Calculated properties

CuSnO3 (R-3, rhombohedral) | HSE06 (remark: not the ground state) | max. atomic spin moment ms: 0.691 Bohr magnetons
Nb6Cr4Fe7C5 (C2/m, monoclinic) | PBE | max. atomic spin moment ms: 1.640 Bohr magnetons
Mn2AlO4 (Imma, orthorhombic), (001) biaxial strain, ε = +0.5% | PBE (remark: doubtful: differences from other cells or methods may come from unequal k-meshes, smearings or other settings) | max. atomic spin moment ms: 3.570 Bohr magnetons
CaCu3Ti4O12 (Im-3, cubic), (001) biaxial strain, ε = +1.5% | PBEsol | max. atomic spin moment ms: 0.523 Bohr magnetons; vs expt.: unstrained CaCu3Ti4O12 (Im-3): ordered moment = 0.796 μB (for Cu, 2 K, four-circle neutron diffraction)